At the r²SCAN level, hexagonal CsTa₃Mo₆Si₁₈N₃₆ in P6̄m2, hexagonal shows a theoretical density of 4.36 g/cm³, a decomposition energy (negative if stable) of 10 meV atom⁻¹, a cohesive energy of 6.07 eV atom⁻¹ and a D(E_F) of 0.12 per eV per atom.

According to r²SCAN, hexagonal Sc₂Mg₃Pb₃ in P6₃/mcm, hexagonal has a net spin moment of 0.00 μ_B/atom.

According to r²SCAN+rVV10, monoclinic CsTlTe₂ in C2/c, monoclinic has a theoretical density of 5.60 g/cm³, a decomposition energy (negative if stable) of 30 meV atom⁻¹ and a cohesive energy of 2.71 eV atom⁻¹.

At the r²SCAN+U level, monoclinic NaNd₂FeO₆ in Cm, monoclinic shows an atomic volume of 15.2 Å³/atom.

According to G0W0 from r²SCAN, monoclinic TiSnWO₇ in P2₁/c, monoclinic has a bandgap calculated with G0W0 of 3.04 eV.

At the r²SCAN level, orthorhombic Hf₄Nb₄TlSi₈Sb₄Te₄ in Cmmm, orthorhombic shows a formation enthalpy of -0.59 eV atom⁻¹.

As measured, Si3N4 (P31c) has an optical gap of 5.6 eV (powder, diffuse reflectance edge). According to HSE06, alpha-Si₃N₄ has a calculated E_g (direct) of 6.21 eV.

At the HSE06 level, tetragonal Ag₂CuPS₄ in I4̄2m, tetragonal shows a calculated E_g (direct) of 2.32 eV, a calculated E_g (with SOC) of 2.02 eV, a theoretical density of 4.45 g/cm³ and a decomposition energy (negative if stable) of 46 meV atom⁻¹.

As measured, NbSeF9 (R3) has a density of 3.15 g/cm³ (single crystal, X-ray density, X-ray diffraction). According to r²SCAN+rVV10, NbSeF9 in R3 has a theoretical density of 3.52 g/cm³, a decomposition energy (negative if stable) of -13 meV atom⁻¹ and a cohesive energy of 4.27 eV atom⁻¹.

According to r²SCANh, triclinic Sr₂₃CePoTe₇O₄₈ in P1̄, triclinic has a formation enthalpy of -2.54 eV atom⁻¹.

At the r²SCAN+rVV10 level, triclinic BiReO₅ in P1̄, triclinic shows an atomic volume of 16.6 Å³/atom.

According to HSE06, CsRbC2O4 in P21/c has a calculated band gap of 5.95 eV.

At the r²SCAN level, orthorhombic BaFeN₂ in Cmce, orthorhombic shows a shear modulus μ of 25 GPa and a Young's modulus of 68 GPa.

At the HSE06 level, monoclinic Cs₄TlPb₂BiF₁₂ in P2₁/m, monoclinic shows a net spin moment of 0.00 μ_B/atom.

At the the study of a defect in HSE06 (with r²SCAN+rVV10's lattice and size correction) level, interstitial H in zinc-blende BP in F-43m shows an E_C − E_D (HSE06) of 0.77 eV and a HSE06 energy separation between the deepest defect level and the nearest band edge of 0.77 eV.

At the r²SCAN level, monoclinic Ta₇N₉ in C2/m, monoclinic shows a net spin moment of 0.00 μ_B/atom.

According to r²SCAN, cubic YNi₄Sn (211) in F4̄3m, cubic (no spin) has a specific surface energy of 1.61 J m⁻².

According to an optimally tuned hybrid with spin-orbit coupling, monoclinic Ca₃BiI₃ in P2₁/m, monoclinic has a calculated band gap of 2.04 eV.

In the lab, BaHgSe2 (Pmc21) shows a volume of 30.76 Å³/atom (153 K, diffraction). At the r²SCAN level, BaHgSe2 in Cmc21 shows an atomic volume of 32.7 Å³/atom.

According to r²SCAN, hexagonal diamond Si has a formation enthalpy of 0.01 eV atom⁻¹.

At the r²SCANh level, CuZn6Be6SnS14 in R3 shows a net spin moment of 0.00 μ_B/atom.

At the HSEsol level, triclinic Cu₅InSi₂Se₈ in P1, triclinic shows an atomic volume of 21.2 Å³/atom.

At the r²SCAN+rVV10 level, monoclinic ordered Cs₀.₅K₁.₅SiAs₂ in C2/m, monoclinic shows a calculated E_g (direct) of 1.71 eV.

According to r²SCAN+rVV10, monoclinic ordered Mg₀.₄Hg₀.₂Zn₀.₄S in C2, monoclinic has an atomic volume of 21.6 Å³/atom.